{"formula": "IrCo", "case": "film with its surfaces parallel to the (001) planes, roughly 9 Å in thickness, corresponding to a {311} face of the cubic parent", "xc": "GGA-PBE", "net moment [μB per atom]": 0.79}
{"formula": "BiSb3Te6", "case": "Sb_Te^{×} (site 4 of 6) in a sheet, 20-site supercell, all Δμ = 0 relative to the elemental phases", "xc": "PET-OMat-S (machine-learned potential)", "defect formation energy [eV]": 1.00}
{"formula": "C1b MnPtSb", "xc": "BLYP", "net moment [μB per atom]": 1.34, "measured": "saturation moment per atom = 1.36 μB (polycrystal, 100 K, magnetometry)"}
{"formula": "CdHgGa2Al2Te8", "sg": "C2, monoclinic", "xc": "HSE06+D3(BJ)", "calculated band gap [eV]": 1.95}
{"formula": "NaAgClBr", "sg": "R3m, rhombohedral", "case": "(11-20) surface plane, 4.1 Å thick", "xc": "HSE", "ionization potential [eV]": 7.46}
{"formula": "akimotoite (magnesium metasilicate)", "case": "(0001) surface plane, 13.7 Å thick", "xc": "PBE+D3(BJ)", "remark": "doubtful: it includes the strain energy of another functional's geometry", "surface energy [J/m²]": 1.50}
{"formula": "aluminum orthotantalate", "sg": "I-4m2, tetragonal", "case": "(1 0 0) surface plane, 7.6 Å thick", "xc": "LDA", "surface energy [J/m²]": 1.17}
{"formula": "InGaO3", "sg": "R3c, rhombohedral", "xc": "GGA-PBEsol", "density [g/cm³]": 6.981, "mean distance to the nearest neighbour [Å]": 1.979, "lattice constant a [Å]": 5.268, "lattice constant c [Å]": 13.81, "mean distance from Ga to its 6 nearest neighbours [Å]": 2.025}
{"formula": "zinc monoxide", "sg": "F-43m, cubic", "xc": "TPSS", "remark": "doubtful: it includes the strain energy of another functional's geometry", "energy of formation [eV per atom]": -1.42, "measured": "ZnO (wurtzite, P63mc): formation enthalpy = -350 kJ/mol (300 K)"}
{"formula": "La2SOTe", "sg": "I-4m2, tetragonal", "xc": "GGA-PBEsol", "volume [Å³ per atom]": 25.6}
{"formula": "CuSi2P3", "sg": "P3m1", "case": "Se substituting for P (next to 4 Si), 1 in 12", "xc": "GGA-PBE", "density of states within about 0.4 eV of the Fermi level [states/eV per atom]": 0.391}
{"formula": "NaCu4Sb2", "sg": "R-3m, rhombohedral", "xc": "GGA-PBE", "density of states within about 0.2 eV of the Fermi level [states/eV per atom]": 0.260}
{"formula": "half-Heusler TaFeSb", "case": "Sb_Fe^{×}, 24-site supercell, all Δμ = 0 relative to the elemental phases", "xc": "GGA-PBEsol", "defect formation energy [eV]": 8.81}
{"formula": "zinc tin diarsenide", "sg": "P-4m2, tetragonal", "case": "Au_Zn, 1 in every 8 substituted", "xc": "GGA-PBE", "calculated gap between filled and empty levels [eV]": 0.000}
{"formula": "yttrium orthoniobate", "sg": "P2/c, monoclinic", "xc": "r²SCAN", "calculated widest gap near the Fermi level [eV]": 3.818, "calculated gap between filled and empty levels [eV]": 3.818, "measured": "YNbO4 (monoclinic fergusonite, C2/c): band gap = 4.55 eV (powder, UV-vis diffuse reflectance)"}
{"formula": "Mn2PtNi", "sg": "Cmmm, orthorhombic", "xc": "revPBE", "net moment [μB per atom]": 2.14}
{"formula": "lutetium nickel borocarbide", "sg": "I4/mmm, tetragonal", "case": "Al_Ni, 25% Al-doped", "xc": "GGA-PBE", "density of states within about 0.4 eV of the Fermi level [states/eV per atom]": 0.350}
{"formula": "PtPdGeSi", "sg": "P21/m", "case": "(010) surface, 3.6 Å film", "xc": "PET-OMat-S (machine-learned potential)", "surface energy [J/m²]": 0.88}
{"formula": "AlScGaN3", "sg": "I4mm, tetragonal", "case": "Cd_Ga, 1 in every 5 substituted", "xc": "GGA-PBEsol", "calculated widest gap near the Fermi level [eV]": 0.785, "calculated gap between filled and empty levels [eV]": 0.000}
{"formula": "Ba2ZrSnO6", "sg": "P4/mmm, tetragonal", "xc": "LDA", "energy of formation [eV per atom]": -3.17}
{"formula": "corundum-type diindium trioxide", "sg": "R-3c, rhombohedral", "case": "(0001) surface plane, 9.7 Å thick", "xc": "GGA-PBEsol", "ionization potential [eV]": 6.62, "measured": "In2O3 (Ia-3): ionisation energy = 8.15 eV"}
{"formula": "In3Ga2Al3N8", "sg": "P3m1, trigonal", "case": "Cd_Ga (site 2 of 2), 1 in every 6 substituted", "xc": "PET-OMat-S (machine-learned potential)", "substitution energy [eV]": 2.61}
{"formula": "InGaS2", "sg": "Pmn2_1, orthorhombic", "case": "V_Ga^{×}, supercell size: 32 atoms", "xc": "GGA-PBE", "remark": "doubtful", "calculated widest gap near the Fermi level [eV]": 0.941, "calculated gap between filled and empty levels [eV]": 0.000}
{"formula": "Al2PSb", "sg": "R3m, rhombohedral", "case": "(11-20) surface plane, 8.2 Å thick", "xc": "SCAN", "remark": "doubtful: it includes the strain energy of another functional's geometry", "surface energy [J/m²]": 0.68}